Simulation summary

[r2SCAN+rVV10] O4PSb(100) [P21/c]: surface energy = 0.29 J/m2
[HSEsol] Ca5Te4Se [I-4m2]: static dielectric constant = 9.7
[Boltzmann equation in the hybrid HSE06] AsCdPSi [I212121]: share of the lattice thermal conductivity that is tunnelling between modes at 300 K by the Boltzmann equation in HSE06 = 0.71 %, ratio of the best direction's lattice thermal conductivity to the worst's at 300 K by the Boltzmann equation in HSE06 = 1.08, lattice thermal conductivity in its worst direction at 300 K by the Boltzmann equation in HSE06 = 9.07 W/(m K), mean width of the phonons, as a share of their frequency, at 300 K by the Boltzmann equation in HSE06 = 0.96 %, mean lattice thermal conductivity in HSE06 at 300 K = 9.5 W/(m K)
[a learned potential, harmonic, on a structure that the potential relaxed and DFT didn't] S2Sn [I-42d]: lowest optical phonon at Γ (negative if imaginary) by a learned potential = 80 cm⁻¹, highest phonon at Γ without the LO shift by a learned potential = 367 cm⁻¹, lowest phonon among the waves that double the cell (negative if imaginary) by a learned potential = 36 cm⁻¹, most imaginary phonon (negative, or 0 if there is none) by a learned potential = 0 cm⁻¹, top of the phonon spectrum by a learned potential = 397 cm⁻¹, mean phonon frequency by a learned potential = 208 cm⁻¹ [experiment: S2Sn (P-3m1): highest zone-centre phonon 339 cm⁻¹ (single crystal, room-temperature far-infrared reflectivity)]
[r2SCAN+U with independent particles and r2SCAN+U's gap, at long wavelengths] V2O3 [Ibca]: long-wave birefringence by independent particles = 0.056, long-wave refractive index by independent particles = 2.47
[DFT-HSE06] DyO4Pa [P4/mmm]: lattice thermal conductivity along a at 300 K by the Boltzmann equation in HSE06 = 11.04 W/(m K), lattice thermal conductivity along b at 300 K by the Boltzmann equation in HSE06 = 11.04 W/(m K), lattice thermal conductivity along c at 300 K by the Boltzmann equation in HSE06 = 8.84 W/(m K), free path beyond which half of the heat is carried at 300 K by the Boltzmann equation in HSE06 = 11.0 nm, mean lattice thermal conductivity with one isotope of each element at 300 K by the Boltzmann equation in HSE06 = 10.32 W/(m K), share of the heat-carrying phonons' scattering that is by four-phonon collisions at 300 K by the Boltzmann equation in HSE06 = 4.1 %
[DFT-r2SCAN] SiSnTi [C2/c]: density = 6.07 g/cm³, energy above competing phases = 350 meV/atom, cohesive energy = 4.38 eV/atom, states at Fermi level = 0.38 per eV per atom
[DFT-HSE06] C4KN4Tl [I41/a]: calculated least direct gap = 7.24 eV
[DFT-r2SCAN] HTbTe [P-6m2]: formation energy = -1.37 eV/atom
[r2SCAN+rVV10] BiNiSe [F-43m]: density = 9.13 g/cm³, energy above competing phases = 294 meV/atom, cohesive energy = 3.34 eV/atom, states at Fermi level = 0.32 per eV per atom
[DFT-HSE06] stannite-type Cu2SiTe4Zn: birefringence at 248 nm on HSE06's bands = 0.069, refractive index at 248 nm on HSE06's bands = 2.80
[DFT-r2SCAN] PrHfF7 [P21] (remark: 4f moments left out): magnetic moment = 0.00 μB/atom
[r2SCAN with independent particles and HSE06's gap] rhombohedral GaLaO3 [R-3c]: Abbe number = 42.6, spread of the onset of absorption between polarisations = 0.18 eV, electronic permittivity by independent particles = 4.27, limiting solar efficiency of a film 500 nm thick = 0.0 %, absorption coefficient at 589 nm = 0.00 per μm
[DFT-HSE06] 8H-SZn [P63mc]: lattice thermal conductivity in its best direction at 300 K by the Boltzmann equation in HSE06 = 31.45 W/(m K)
[r2SCAN+rVV10] Au2SiF8 [P-1]: formation energy = -2.06 eV/atom
[DFT-r2SCAN] CSi3 [P-4m2]: bulk modulus = 131 GPa
[Boltzmann equation in the hybrid HSE06] AgGeNO [Pmc21]: share of the lattice thermal conductivity that is tunnelling between modes at 300 K by the Boltzmann equation in HSE06 = 1.05 %, ratio of the best direction's lattice thermal conductivity to the worst's at 300 K by the Boltzmann equation in HSE06 = 2.00, lattice thermal conductivity in its worst direction at 300 K by the Boltzmann equation in HSE06 = 10.50 W/(m K), mean width of the phonons, as a share of their frequency, at 300 K by the Boltzmann equation in HSE06 = 1.53 %, mean lattice thermal conductivity in HSE06 at 300 K = 15.2 W/(m K)
[DFT-HSE06] Sr3AlO4F [I4/mcm]: volume = 14.2 Å³/atom
[DFT-r2SCAN] Ag2AsSe3(100) [Imm2]: work function = 5.46 eV
[HSEsol] Cu2Ga2Te3Se [C2]: calculated band gap = 1.35 eV
[r2SCAN+rVV10] BaHgIn [Imm2]: formation energy = -0.64 eV/atom
[r2SCAN+rVV10] Dy2S5Zr [Pnma] (remark: 4f moments left out): magnetic moment = 0.00 μB/atom
[DFT-r2SCAN] Mg2ScZn [Pmma]: volume = 20.2 Å³/atom
[DFT-r2SCAN] C40 Ge2Ta: density = 11.26 g/cm³, cohesive energy = 5.44 eV/atom, states at Fermi level = 0.39 per eV per atom [experiment: density 11.392 g/cm³ (CrSi2 type, X-ray density)]